| Compound | Space group | System | Functional | Volume [Å³ per atom] | measured |
|---|---|---|---|---|---|
| trigonal In4GaYN6 | #143 | - | AM05 | 15.3 | - |
| tetragonal Rb2GeClBr5 | #107 | +1.6% biaxial strain in the (001) plane | PBEsol | 31.3 | - |
| Ir4Mg3Si | I4/mmm | - | HSE06 | 13.9 | - |
| tetragonal Zr8W | #139 | +0.5% biaxial strain in the (001) plane | PBEsol | 21.3 | - |
| PdTe2Br6 | P-1 | - | rVV10 | 33.2 | - |
| monoclinic PtSnSe3 | #12 | - | rev-vdW-DF2 | 26.8 | - |
| monoclinic C4H9NO4S | #7 | - | r2SCAN+D4 | 9.3 | volume = 9.66 Å³/atom (133 K, diffraction) |
| cubic Sr3WO6 | #225 | at 3 GPa | r2SCAN | 15.1 | - |
| monoclinic Co3Pd2Si5 | #12 | - | r2SCAN | 12.6 | - |
| CdAl4As2P2S | Pm | - | r2SCAN | 22.2 | - |
| cubic Ba2HfNbO6 | #225 | - | PET-OMAD-S (machine-learned potential) | 13.9 | - |
| Li7Al | P-1 | - | PBEsol | 18.0 | - |
| rhombohedral Ti3SbTe6 | #148 | - | r2SCAN | 29.5 | - |
| tetragonal FeCoPd6 | #123 | at 2.5 GPa | PBEsol | 13.7 | - |
| triclinic Be2AlGaSi2N6 | #1 | - | r2SCAN | 9.2 | - |
| H4MnAs3NS6 | R3 | - | r2SCAN+rVV10 | 17.6 | volume = 17.63 Å³/atom (93 K, diffraction) |
| rhombohedral Ba2LuBiO6 | #148 | - | r2SCAN | 15.6 | - |
| TiNBr | R-3m | - | rev-vdW-DF2 | 16.2 | TiNBr (Pmmn): volume = 18.26 Å³/atom (diffraction) |
| orthorhombic Ca2AgAuAs2 | #59 | - | PBEsol | 21.8 | - |
| tetragonal Li2O | #136 | - | rigid-ion Morse (force field) | 10.0 | Li2O (Fm-3m): volume = 8.19 Å³/atom (diffraction) |
| cubic VFeCoGa | #216 | -0.8% uniaxial strain along [001] | SevenNet-l3i5 (machine-learned potential) | 11.8 | - |
| cubic Mg2Sc6O | #225 | -1.5% biaxial strain in the (110) plane | HSE06 | 20.5 | - |
| rhombohedral IrSe2 | #166 | - | r2SCAN+D3(BJ) | 21.1 | IrSe2 (Pnma): volume = 19.35 Å³/atom (diffraction) |
| rhombohedral ScRh4In3 | #166 | - | r2SCAN | 16.4 | - |